* Rb2YGaBr6 [R-3]: PBEsol (remark: without LO-TO splitting) highest optical phonon frequency at Γ 182 cm-1
* trigonal Ga2K2S3Te [P3m1], at 1 GPa: r²SCAN+D3(BJ) (remark: without LO-TO splitting) highest optical phonon frequency at Γ 293 cm-1
* In3Te4 [R-3m], +1% biaxial strain in the (0001) plane: r²SCAN+D3(BJ) (remark: without LO-TO splitting) highest optical phonon frequency at Γ 155 cm-1
* tetragonal K2MgS4Sn [I-42m], on the lattice of K2MgGeS4: r²SCAN (remark: without LO-TO splitting) highest optical phonon frequency at Γ 391 cm-1
* tetragonal Cu2Ni [I4/mmm]: PET-OMAD-S (machine-learned potential) (remark: without LO-TO splitting) highest optical phonon frequency at Γ 254 cm-1
* YOBr [P4/nmm]: r²SCAN (remark: without LO-TO splitting) highest optical phonon frequency at Γ 542 cm-1
* tetragonal Hg2MgPbTe4 [I-4], on the lattice of CdHg2MgTe4: r²SCAN (remark: without LO-TO splitting) highest optical phonon frequency at Γ 267 cm-1
* tetragonal AlAs2B [P-4m2], +1.5% biaxial strain in the (001) plane, other dimensions held: HSE06 (remark: without LO-TO splitting) highest optical phonon frequency at Γ 625 cm-1
* Rb2GeF2Cl4 [I4/mmm]: r²SCAN+D3(BJ)-ATM (remark: without LO-TO splitting) highest optical phonon frequency at Γ 606 cm-1
* t-Se, +3% biaxial strain in the (0001) plane: r²SCAN+D3(BJ) (remark: without LO-TO splitting) highest optical phonon frequency at Γ 243 cm-1 [observed: unstrained Se (trigonal, P3121): highest zone-centre phonon 233 cm⁻¹ (vibrational spectroscopy)]
* monoclinic AsCa4Mg2Sb3 [Cm], on the lattice of Sr4Mg2Sb3As: r²SCAN (remark: without LO-TO splitting) highest optical phonon frequency at Γ 241 cm-1
* rhombohedral Al4In3P7 [R3m]: r²SCAN (remark: without LO-TO splitting) highest optical phonon frequency at Γ 471 cm-1